Calculated properties

Task: estimate the PBE+D4 result for As3 Ga1 In2 (I-4m2, tetragonal) (+2.4% biaxial strain in the (001) plane) (remark: without LO-TO splitting).
Answer: top zone-centre optical mode 246 cm^-1

Q: What does DFT-PBEsol give for In1 Te1 (I4/mcm, tetragonal) (+3% biaxial strain in the (001) plane, other dimensions held)?
A: The E_strain is 9.083 meV atom⁻¹ and the average in-plane normal stress (+ tensile, − compressive) is 1.468 GPa.

Q: What does WC give for Ni2 O1 Se1 (P4/mmm, tetragonal) (at 2.5 GPa) (remark: doubtful)?
A: The magnetization M is 0.17 μB per atom.

Task: estimate the DFT-r2SCAN result for O6 Sr2 Te1 Zn1 (C2/m, monoclinic).
Answer: theoretical band gap 2.42 eV
Measurements on it find a band gap of 4.14 eV (powder, 298 K, diffuse reflectance).

Task: estimate the DFT-PBE result for Zr5Ge3 (P63/mcm) (+3% uniaxial strain along [0001]).
Answer: theoretical band gap 0.00 eV
Experimentally, unstrained Zr5Ge3 (P63/mcm) has a band gap of 0 eV (metallic, no gap).

Task: estimate the DFT-PBEsol result for Mo1 Ta1 W2 (Pmmm, orthorhombic).
Answer: unit cell dimension a 3.176 angstrom, b-axis lattice constant 4.476 angstrom, lattice constant c 4.505 angstrom, ρ 16.71 g/cm^3 and mean nearest-neighbour (NN) spacing 2.744 angstrom

Q: What does DFT-PBE give for Mg1 S1 Se1 Zn1 (P3m1, trigonal) (+2% biaxial strain in the (0001) plane)?
A: The unit cell dimension a is 4.119 angstrom, the lattice constant c is 26.11 angstrom, the ρ is 3.476 g/cm^3, the mean nearest-neighbour (NN) spacing is 2.463 angstrom, the minimum distance from Mg to its nearest neighbors is 2.462 angstrom and the longest Mg bond length in the first coordination shell is 2.595 angstrom.

Task: estimate the DFT-r2SCAN result for C6 Ta1 V4 W1 (P-6, hexagonal) (-1.6% biaxial strain in the (0001) plane).
Answer: strain perpendicular to the (0001) plane 0.734 %

Task: estimate the rigid-ion Morse (force field) result for MgZn2O3 (Cmc21) (+2% biaxial strain in the (010) plane).
Answer: E_strain 4.257 meV atom⁻¹ and average in-plane normal stress (+ tensile, − compressive) 2.922 GPa

Task: estimate the DFT-PBEsol result for Cd1 Hg4 S5 (Imm2, orthorhombic).
Answer: formation energy per atom -0.26 eV/atom

Q: What does r²SCAN+SOC give for Hf3ZrTi2N6 (P-1) (+0.8% biaxial strain in the (001) plane)?
A: The density of states N(E) averaged over approximately EF ± 0.4 eV is 0.366 states/eV per atom.

Task: estimate the rSCAN result for Sc2InN3 (P-3m1).
Answer: volume per atom 11.8 Å³ per atom

Task: estimate the PET-OMat-S (machine-learned potential) result for Ni1 Pt1 Sn2 (P-3m1, trigonal).
Answer: elastic stiffness constant C44 62.51 GPa, ν_VRH 0.337, vL (polycrystal) 4.022 km s⁻¹, isotropic aggregate VS 1.994 km s⁻¹ and elastic-constant Debye temperature TD 249.2 K

Q: What does DFT-PBEsol give for Eu1 H2 (Pnma, orthorhombic)?
A: The magnetization M is 2.33 μB per atom.

Q: What does DFT-PBE give for Ga1 N2 Sc1 (R-3m, rhombohedral) (+1.5% uniaxial strain along [0001])?
A: The theoretical band gap is 1.44 eV.

Task: estimate the EAM (force field) result for Co1 Fe1 Ni4 Pt2 (Pmmm, orthorhombic) (+1.6% biaxial strain in the (001) plane).
Answer: volume per atom 11.7 Å³ per atom

Task: estimate the DFT-PBEsol result for MgCdZn8O10 (P3m1) (+2% uniaxial strain along [1-100], other dimensions held).
Answer: E_strain 2.594 meV atom⁻¹ and σ_uniaxial (tensile > 0) 3.684 GPa

Q: What does DFT-PBE give for N2 Sc1 Ti1 (Pmmn, orthorhombic) (on the lattice of ScInN2)?
A: The mean nearest-neighbour (NN) spacing is 2.262 angstrom and the average of the 6 shortest interatomic distances from the Ti site is 2.271 angstrom.

Q: What does DFT (LDA) give for RuCuAl12 (Amm2)?
A: The theoretical band gap is 0.00 eV.

Task: estimate the DFT-PBEsol result for B2 Mn1 Mo2 (P4/mbm, tetragonal) (remark: not the ground state).
Answer: magnetization M 0.42 μB per atom

Q: What does PET-OMat-S+D3(BJ) (machine-learned potential) give for Al1 Ga1 O3 (Cm, monoclinic) (-0.8% uniaxial strain along [001])?
A: The E_strain is 0.494 meV atom⁻¹ and the σ_uniaxial (tensile > 0) is -2.068 GPa.

Q: What does MACE-MPA-0 (machine-learned potential) give for Fe1 Mn1 Ni6 (Cmmm, orthorhombic) (+3% biaxial strain in the (001) plane, other dimensions held)?
A: The E_strain is 25.50 meV atom⁻¹ and the average in-plane normal stress (+ tensile, − compressive) is 11.06 GPa.

Task: estimate the DFT-PBEsol result for As4 Ca1 Mg1 Zn4 (P2/m, monoclinic) (remark: doubtful: the gap is so narrow that the bands may be crossed or inverted).
Answer: theoretical smallest valence-to-conduction band gap at the same k-point 0.158 eV

Q: What does DFT-PBEsol give for Ge1 Mo3 Ta3 Zn1 (R3, rhombohedral)?
A: The density of states N(E) averaged over approximately EF ± 0.2 eV is 0.788 states/eV per atom.

Q: What does DFT-PBEsol give for 2H-SiC (P63mc) (started as wurtzite)?
A: The formation energy per atom is -0.27 eV/atom.
Measurements on SiC (F-43m) find a formation enthalpy of -73.1 kJ/mol, or -0.379 eV per atom (give or take 0.033, at 298 K).

Task: estimate the DFT-PBE result for wurtzite CdTe (+2% biaxial strain in the (0001) plane).
Answer: hole effective mass mh* harmonically averaged over directions 0.127 m0, E_strain 5.215 meV atom⁻¹ and average in-plane normal stress (+ tensile, − compressive) 1.257 GPa
In the lab, unstrained CdTe (zincblende, F-43m) shows a hole mass of 0.66 m_e.

Task: estimate the MACE-MPA-0 (machine-learned potential) result for In (Fm-3m, cubic).
Answer: vL (polycrystal) 2.186 km s⁻¹, isotropic aggregate VS 0.683 km s⁻¹ and elastic-constant Debye temperature TD 77.05 K
When In (A6 (tetragonal), I4/mmm) is measured, the longitudinal speed of sound is 2460 m/s and the transverse speed of sound is 710 m/s. When In (I4/mmm) is measured, the Debye temperature is 109 K (0 K, calorimetric).

Task: estimate the vdW-DF-cx result for B2 Co3 Ni1 (Fmm2, orthorhombic) (+0.75% uniaxial strain along [010]).
Answer: magnetization M 0.39 μB per atom

Task: estimate the DFT-PBE result for rhombohedral BaTiO₃ (-2.4% biaxial strain in the (0001) plane).
Answer: lowest q = 0 optical phonon frequency ν_opt (minus sign if imaginary) 154.2 cm^-1

Task: estimate the r²SCAN+D3(BJ) result for Zr3S2Se4 (P-3m1) (on the lattice of Sn3S2Se4).
Answer: electron effective mass m* 0.56 m0

Q: What does GW (G0W0@PBEsol) give for Se1 Te1 W1 (P-6m2, hexagonal)?
A: The theoretical smallest valence-to-conduction band gap at the same k-point is 1.091 eV.

Task: estimate the RPBE result for Au1 Ga2 Pb2 (Aea2, orthorhombic).
Answer: density of states N(E) averaged over approximately EF ± 0.2 eV 0.476 states/eV per atom